According to MACE-MPA-0 (machine-learned potential), P substituting for Si (site 6 of 13) in Ge3Si13 [Cm] (1 in 26) has a substitution energy of -0.01 eV.

At the PET-OMat-S (machine-learned potential) level, In2GaAlAsP3 [Pmm2] shows a shear modulus (Hill average) of 35.84 GPa, a Young's modulus (Hill average) of 90.68 GPa, an energy of mixing from In2GaAlAs4 and In2GaAlP4 in the Pmm2 structure of 9.156 meV/atom, a Poisson's ratio (Hill average) of 0.265, a Vickers hardness (empirical estimate) of 5.412 GPa and a longitudinal speed of sound in a polycrystal of 5.141 km/s.

At the DFT-PBEsol level, substitutional S on the N site (S_N) in beta-TaNO [P21/c] (site fraction 1/8) shows a computed widest gap near the Fermi level of 1.623 eV and a computed gap between filled and empty levels of 0.000 eV. Measurements on undoped TaNO (P21/c) find a band gap of 2.5 eV (approximate value).

At the DFT-PBEsol level, the (10-10) facet of HfWN2 [P-3m1] (7.6 Å thick film) shows a mean distance to the nearest neighbour of 2.126 Å, a distance between the film's outermost nuclei of 6.400 Å and a shortest distance between two atoms of 2.073 Å.

At the DFT-PBE level, Ge substituting for Al in Li2PdAl [F-43m] (1 in 8) (remark: doubtful) shows a substitution energy of -0.22 eV.

At the DFT (LDA) level, Ca4SiI3Br [P-43m] shows a hole mass (harmonic mean over directions) of 0.526 m_e and a highest zone-centre vibration of the computed cell of 240.7 cm⁻¹.

According to PBE+D3(BJ), a neutral Te-on-Se antisite defect (Te_Se) (site 1 of 2) in Ga4TeSe2S [P3m1] (32-atom simulation cell) has a mean outward shift of the defect site's first shell of neighbours of 0.054 Å and a largest shift of a host atom of 0.056 Å.

According to MS2, a sheet of ZrSeTe (under -2% of biaxial strain in its plane) has a work function of 5.02 eV.

According to rSCAN, GaAs [R-3m] has a volume of 23.3 Å³ per atom. When GaAs (F-43m) is measured, the volume is 22.59 Å³/atom (diffraction).

At the HSE06@PBE level, a sheet of HfSSe [C2/m] (3 ML) shows a computed smallest direct gap of 1.332 eV.

According to DFT (LDA), a (100) film of WNb (thickness ≈ 10 Å, Re substituted for the outermost Nb) has a mean distance to the nearest neighbour of 2.632 Å, a height between the outermost atoms of 7.494 Å and a distance from a replaced site to the nearest atom of the rest of the film of 2.578 Å.

According to MACE-MPA-0 (machine-learned potential), the (001) surface of LiInO2 [I41/amd] (7.1 Å film) has a surface energy of 0.81 J/m².

According to DFT-PBEsol, HfGeSi4N8 [Pm] has a highest zone-centre vibration of the computed cell of 1065 cm⁻¹.

At the DFT-PBE level, the (100) surface of WTiO4 [Cmmm] (13.4 Å film) shows a work function of 4.79 eV.

According to RPBE, the (111) facet of beta1-Ni3Si (4.0 Å thick film) (remark: doubtful: it includes the strain energy of another functional's geometry) has a surface energy of 1.78 J/m².

At the MACE-MPA-0 (machine-learned potential) level, the (11-20) facet of InAlAsSb [P3m1] (10.8 Å thick film) shows a surface energy of 0.45 J/m².

According to SevenNet-0 (machine-learned potential), the neutral As vacancy (V_As) in NaCl-type YAs (Y-rich limit, 32-atom supercell) has a defect formation energy of 0.14 eV.

According to PBE+D3, a sheet of P (biaxially strained in-plane by +0.8%) has an electron affinity of 4.07 eV.

According to DFT (r2SCAN), LaCu2Ge2 [I4/mmm] has a density of states within about 0.2 eV of the Fermi level of 0.276 states/eV per atom.

According to DFT (r2SCAN), a (010) film of TiSi (about 8 Å thick) has a work function of 3.55 eV.

At the DFT (r2SCAN) level, substitutional Sb on the S site (Sb_S) (next to 4 Zn) in MgZnSSe [P3m1] (site fraction 1/12) (remark: doubtful: it includes the strain energy of another functional's geometry) shows a substitution energy of 3.01 eV.

According to DFT-PBEsol, the (100) surface of HfTiO4 [C2/m] (6.0 Å film) has an ionization potential of 7.71 eV.

At the LAK level, the (110) facet of LiI [Fm-3m] (4.2 Å thick film) shows an electron affinity of 1.97 eV. In experiments on LiI (Fm-3m), the electron affinity is 1.4 eV.

At the PBE+D3(BJ) level, the neutral Mo vacancy (V_Mo) (next to 3 S and 3 Te) in WMoS2Te2 [P3m1] (36-atom simulation cell) (remark: doubtful) shows a net spin moment of the cell of 0.228 μB and a largest spin moment on one atom of 0.054 μB.

According to r2SCAN+rVV10, GeSiCSn [P3m1] has a density of states within about 0.4 eV of the Fermi level of 0.058 states/eV per atom.

At the r2SCAN+D3(BJ) level, a sheet of LaI3 [R-3] (2 ML) shows an ionization potential of 7.09 eV.

At the DFT-PBEsol level, PtAl7 [Fmmm] shows a density of states within about 0.4 eV of the Fermi level of 0.327 states/eV per atom.

According to PET-OMat-S+D3(BJ) (machine-learned potential), CuAu-ordered AlGaAs2 [P-4m2] has an elastic Debye temperature of 348.1 K.

At the DFT-PBE level, the (11-20) facet of Sn2CGe [P3m1] (7.9 Å thick film) shows an ionization potential of 4.45 eV.

At the DFT-PBEsol level, substitutional Bi on the Te site (Bi_Te) (next to 3 Cd and 1 Mg) in ordered Mg0.5Cd0.5Te [P3m1] (site fraction 1/18) shows a substitution energy of 2.06 eV.

At the BLYP level, substitutional Al on the Ir site (Al_Ir) (site 1 of 2) in WIr3O8 [Immm] (site fraction 1/6) shows a substitution energy of -5.63 eV.

At the PBE+D3(BJ) level, a sheet of GaSe [P-6m2] (4 layers) shows an ionization potential of 5.17 eV. As measured, GaSe (P-6m2) has an ionisation energy of 5.4 eV (ultraviolet photoemission in ultrahigh vacuum).